DFT results

At the LAK level, Rb2PdBrCl2I (space group Amm2) shows an E<sub>form</sub> of -1.58 eV atom⁻¹.

At the r²SCAN level, the (11-20) surface of SrMgPt2Si2 (space group P-3m1) (8.5 Å film) shows a vacuum work function of 3.74 eV.

At the HSE03 level, the (010) surface of Hg<sub>2</sub>ZnSeTe<sub>2</sub> (space group Cm) (6.6 Å slab) shows an E<sub>vac</sub> − E<sub>VBM</sub> of 5.55 eV.

At the r2SCAN+rVV10 level, lead sesquioxide (Pb<sub>2</sub>O<sub>3</sub>) (space group P2<sub>1</sub>/c) shows a V/N of 15.3 A^3/atom. As measured, it has a volume of 15.28 Å³/atom (diffraction).

At the SOGGA level, neutral antisite nickel on the rhodium sublattice in Mg<sub>3</sub>Rh<sub>2</sub>NiIn<sub>3</sub> (space group P-62m) (27-atom host supercell) shows an electronic density of states near the Fermi level (within about 0.4 eV) of 0.485 states/eV per atom.

At the GFN1-xTB (tight binding) level, Nb<sub>2</sub>PdS<sub>4</sub> (space group P-1) shows an electronic density of states near the Fermi level (within about 0.4 eV) of 0.805 states/eV per atom.

At the rev-vdW-DF2 level, a neutral Ta vacancy in TaWSe3Te (space group P-6m2) (36-atom cell, from the pure elements) shows a formation energy E<sub>f</sub> of 2.56 eV.

According to PBEsol, a neutral hafnium vacancy (site 2 of 2) in Hf<sub>3</sub>Rh<sub>2</sub>NiInAl<sub>2</sub> (space group Cm) (27-atom host supercell, chemical potentials taken from the elemental phases) has a formation energy E<sub>f</sub> of 3.37 eV.

At the r²SCAN level, Mg<sub>2</sub>GaGe (space group P2<sub>1</sub>/m) shows a unit-cell edge length a of 5.226 angstrom, a unit cell dimension b of 3.981 angstrom, a cell length c of 7.817 angstrom, a theoretical density of 4.016 g cm⁻³, an average nearest-neighbor distance of 2.618 angstrom and a conventional unit-cell parameter β of 103.8 degrees.

According to r2SCAN+SOC, the (101) surface of Sc<sub>4</sub>ZrAg<sub>5</sub> (space group P4/mmm) (9.9 Å slab) has a vacuum work function of 3.55 eV.

According to PBEsol, the (100) surface of Pb2FeTaO6 (space group I4/m) (11.2 Å film) (remark: not the ground state) has a magnetic moment of 0.50 μB per atom.

According to HISS+SOC, the (110) surface of YMoN3 (space group P21/m) (8.9 Å film) has a calculated minimum direct band gap of 2.949 eV.